Computed values

Compound & Space group & System & Theory & Remark & Result & measured \\
\hline
TaNbCo3Al3 & P4mm & - & r2SCAN & - & lattice parameter a 3.854 Å; c-axis lattice parameter 7.579 Å & - \\
In2Ga2SeS3 & Fmm2 & - & r2SCAN & - & enthalpy of formation -0.63 eV per atom & - \\
Cu3PSe4 & Pmn2_1 & - & r2SCAN0 & - & calculated widest band gap in the vicinity of the Fermi level 2.307 eV; calculated gap between the highest occupied and lowest unoccupied levels 2.307 eV & band gap 1.35 eV (optical band gap) \\
ZrPtSSe3 & Pm & 2D form, 3-layer & sX-LDA & doubtful & valence band maximum below the vacuum level 5.64 eV & - \\
Ca5Ir3O12 & P-62m & Zr substituting for Ca (7-fold site), 1 in 10 & r2SCAN & doubtful: the average over energy may be far from the value at the Fermi level itself, and can even change the other way & density of states within about 0.4 eV of the Fermi energy 0.456 states/eV per atom & - \\
La3NOS2 & C2/m & Br(S) center (6-fold site), 1 out of 8 & r2SCAN & doubtful: a label or description may not fit the structure that was computed & average of the 6 shortest interatomic distances from the doping site 3.266 Å & - \\
YSc2In3N6 & Cm & neutral Sc vacancy (site 1 of 2), 24-atom cell, from the pure elements & PBEsol & doubtful & formation energy E_f 9.05 eV & - \\
Ni2GaP(010) surface & P2_1/c & 8.4 Å thin film & r2SCAN+rVV10 & - & E_vac − EF 4.87 eV & - \\
Ge5S2Se2Te & R3m & - & PET-OMat-S (machine-learned potential) & - & elastic stiffness coefficient c44 26.91 GPa; Poisson's ratio (Voigt–Reuss–Hill average) 0.259; polycrystalline longitudinal elastic wave velocity vl 3.479 km/s; transverse acoustic velocity vT in polycrystalline form 1.984 km/s; elastic Debye temperature θD 228.6 K & - \\
Ni2CuSn & P4/mmm & V(Ni)^× center, vs. pure elements, 32 atoms/cell & PBEsol & - & formation energy E_f 0.88 eV & - \\
RuCu8Al3 & P3m1 & Ru(Cu)^× center (site 1 of 8), supercell size: 36 atoms & HSE06 & - & density of states within about 0.4 eV of the Fermi energy 0.289 states/eV per atom & - \\
CuCrS2 & R3m & (11-20) surface, 5.2 Å film & PBEsol & - & E_vac − EF 4.98 eV & - \\
YScO3 & R-3 & (10-11) surface, 13.6 Å film & HSE03+SOC & - & calculated smallest direct gap 4.233 eV & - \\
Ti5TaCo6(010) surface & Cmmm & 18.8 Å thin film & PBEsol & - & E_vac − EF 4.15 eV & - \\
NbV2(10-10) surface & P6_3/mmc & 4.4 Å thin film & HSE06 & - & E_vac − EF 4.00 eV & - \\
MoCuAl10 & P-1 & neutral Al vacancy (next to 9 Al and 3 Cu), 36-atom cell, from the pure elements & LDA & doubtful: it includes the strain energy of another functional's geometry & formation energy E_f 0.39 eV & - \\